DFT results

crystal; symmetry; case; experiment; method; remark; result
In7P6Sb; R3m; -; -; SOGGA; -; computed Eg 0.0 eV
Al3As2GaPSb; Pm; -1% biaxial strain parallel to (001); -; PBEsol; without LO-TO splitting; highest Γ-point phonon frequency 408 cm⁻¹
zinc-blende AlP; F-43m; +3% biaxial strain in the (111) plane; -; optPBE-vdW; -; "strain energy Es 20.52 meV/atom; mean in-plane stress (negative in compression) 5.033 GPa"
Co3Si; Pm-3m; +0.75% biaxial strain parallel to (111); -; HSE06; without LO-TO splitting; highest Γ-point phonon frequency 308 cm⁻¹
theta-manganese mononitride; I4/mmm; under uniaxial strain of +3% in the [110] direction; unstrained MnN (theta-MnN, tetragonally distorted NaCl type, I4/mmm): ordered moment = 3.3 μB (for Mn, 300 K, neutron powder diffraction); r²SCAN; -; "N(E) within ~0.4 eV of EF 0.298 states/eV per atom; maximum zone-centre phonon frequency ω_max of the modelled cell 563.9 cm⁻¹; largest single-site spin moment (m_max) 3.465 μB; uniaxial stress σ (positive in tension) 5.940 GPa"
BeSe; P-3m1; -; -; HSE06+BSE; -; "lowest direct exciton binding energy 0.416 eV; refractive index at λ = 589 nm from the Bethe–Salpeter equation 2.546"
Al2Se4Te; I4/m; under uniaxial strain of -2% in the [110] direction; -; GW (G₀W₀@HSE06); -; computed direct band gap 3.110 eV
CuSr2Zn; Amm2; at the lattice parameters of Sr2IrZn; -; LDA; -; computed Eg 0.0 eV
magnesium selenide; R3m; under uniaxial strain of +3% in the [1-100] direction; "unstrained MgSe (phase not stated): refractive index = 2.44 (at 589 nm); unstrained MgSe (rock-salt, Fm-3m): electronic permittivity = 5.95"; r²SCAN; -; "lowest zone-center optical phonon frequency (negative if imaginary) 52.14 cm⁻¹; mean high-frequency relative permittivity 4.245; orientationally averaged refractive index in the long-wavelength limit 2.060"
HfMgO6Sc2; R-3; -; -; LDA; -; lowest zone-center optical phonon frequency (negative if imaginary) 136.4 cm⁻¹
Sc3Zr; Cmmm; -; -; r²SCAN; -; E_f 0.1 eV per atom
I3InLi2; P-4m2; at 4 GPa; -; PBEsol; -; volume per atom 28 Å3/atom
FeOSc3; Pm-3m; -1% biaxial strain parallel to (111); -; SOGGA11; -; magnetization M 0.2 μB/atom
KTaO3; Pm-3m; -0.75% biaxial strain in the (110) plane; -; PET-MAD-S 1.6 (machine-learned potential); -; "strain energy Es 1.675 meV/atom; mean in-plane stress (negative in compression) -2.844 GPa"
BrGeI; C2/m; -; -; LDA; -; volume per atom 30 Å3/atom
As4CdGa4S; R3m; -; -; SCAN0; -; computed Eg 2.0 eV
antimony sulfobromide; C2/m; -; SbSBr (Pnma): volume = 26.75 Å³/atom (diffraction); rVV10; -; volume per atom 28 Å3/atom
AsTe2; C2/m; shear strain of +4.5% between the [001] and [010] directions; -; r²SCAN; without LO-TO splitting; highest Γ-point phonon frequency 205 cm⁻¹
Cs2O5P2S; Imm2; +2% biaxial strain parallel to (001); -; HISS; -; computed Eg 6.3 eV
Sc3In3GaN7; R3m; -; -; PBEsol; -; "lowest zone-center optical phonon frequency (negative if imaginary) 65.41 cm⁻¹; mean high-frequency relative permittivity 9.652; orientationally averaged refractive index in the long-wavelength limit 3.107"
ordered Ta1.5Nb1.5C2; Amm2; -; -; PET-OMat-S (machine-learned potential); -; volume per atom 12 Å3/atom
BaRh2Zn; R-3m; -; -; PET-OMAD-S (machine-learned potential); -; E_f -0.2 eV per atom
C5NbSi4; P3m1; -; -; PBEsol+DMFT; -; "maximum dynamically screened moment of a d shell in the paramagnetic state 0.204 μB; largest equal-time local magnetic moment of any d shell 1.638 μB; mass enhancement factor 1.092"
IO6SrTl; P312; -; -; AK13; doubtful; directional harmonic mean hole mass ⟨1/mh*⟩⁻¹ 7.944 m0